Sr2BiSbO6 (space group No. 148) / HSE06 / theoretical minimum direct band gap: 4.081 eV / direction-averaged hole mass mh (harmonic mean): 0.915 m0
MgIn2S4 (space group R-3m) / r2SCAN+D3(BJ) / volume: 23.6 A^3/atom; vs expt.: MgIn2S4 (Fd-3m): volume 21.80 Å³/atom (diffraction)
Ga6P2AsSb3 (space group No. 156), (0001) biaxial strain, ε = +2% / MS-B86bl / E_strain: 9.542 meV per atom / mean biaxial stress (tension positive): 2.832 GPa
ScCuP2Se6 (space group No. 163) / rev-vdW-DF2 / volume: 23.1 A^3/atom
C2H9N4Se4P (space group No. 9) / mBEEF (remark: doubtful: it includes the strain energy of another functional's geometry) / E_f: -0.14 eV per atom
UAg2 (space group No. 63) / r²SCAN (remark: doubtful: it includes the strain energy of another functional's geometry) / E_f: 0.26 eV per atom
In5P3Sb2 (space group No. 44) / PET-MAD-S 1.6 (machine-learned potential) (remark: without LO-TO splitting) / top zone-centre optical mode: 326 cm^-1
Co4Pd3Ni3 (space group No. 156), under uniaxial strain of +2% in the [11-20] direction / PBEsol / average transverse strain: -0.615 %